DFT results

When CuBiO2 (P21/m) (-0.75% biaxial strain in the (001) plane) is calculated with LDA, the computed smallest direct gap is 1.287 eV. When L10 PtMn (+2.25% axial strain along [100] at fixed cross-section) is calculated with HSE, the net moment is 0.0 μB per atom. We ran GGA-PBEsol on monoclinic FrNa₂LiCu₂P₂ (C2/m) (pressurized to 2 GPa) and found that its onset of strong absorption (10 per μm) is 1.299 eV, its reflectance at 589 nm is 35.19 %, its refractive index at 589 nm is 3.454, its extinction coefficient at 589 nm is 1.216, its refractive index at 193 nm is 1.282 and its extinction coefficient at 193 nm is 1.273. We ran HSE on cubic Hf₇AlN₂ (Fm3̄m) and found that its Poisson's ratio (Hill average) is 0.324, its longitudinal speed of sound in a polycrystal is 4.450 km/s, its transverse speed of sound in a polycrystal is 2.269 km/s and its elastic Debye temperature is 290.2 K. We ran AM05 on orthorhombic CoIn₂ (Fddd) (-0.75% [001] uniaxial strain) and found that its density of states within about 0.4 eV of the Fermi level is 0.944 states/eV per atom. We ran CHGNet 0.3.0 (machine-learned potential) on rhombohedral bismuth manganese trioxide (R3m) and found that its volume is 13 Å³ per atom. When B2 PtZr is calculated with GGA-PBEsol, the energy of formation is -0.9 eV per atom. Experiment gives PtZr (Cmcm) a formation enthalpy of -190 kJ/mol. When tetragonal RuZn₄Cd₂ (I4/mmm) is calculated with HSE, the elastic constant C33 is 138.0 GPa, the elastic constant C44 is 63.78 GPa, the Poisson's ratio (Hill average) is 0.282, the longitudinal speed of sound in a polycrystal is 4.468 km/s, the transverse speed of sound in a polycrystal is 2.464 km/s and the elastic Debye temperature is 316.6 K. We ran r2SCAN-L on wurtzite zinc(II) selenide and found that its volume is 23 Å³ per atom. In experiments on it, the volume is 22.39 Å³/atom (diffraction). We ran HSE03 on monoclinic C₁₀H₈I₂N₂Pt (C2/c) (remark: doubtful) and found that its hole mass (harmonic mean over directions) is 2.896 m_e. We ran HSE on hexagonal ordered FrZn₀.₅Cd₀.₅As (P6̄m2) and found that its computed band gap is 0.2 eV. When CoRhPtNi (Pmmm) is calculated with GGA-PBEsol, the net moment is 0.9 μB per atom. We ran EAM (force field) on orthorhombic Fe₂Pd₃Pt₃ (Fmmm) and found that its volume is 14 Å³ per atom. When CuFeBr2I2 (P1) is calculated with r2SCAN+rVV10, the computed band gap is 0.9 eV. We ran r²SCAN on WC-type molybdenum monocarbide (+2% [11̄00] uniaxial strain) and found that its volume is 10 Å³ per atom. When rhombohedral PtWS₄ (R3̄m) is calculated with r2SCAN+rVV10, the density of states within about 0.2 eV of the Fermi level is 0.191 states/eV per atom.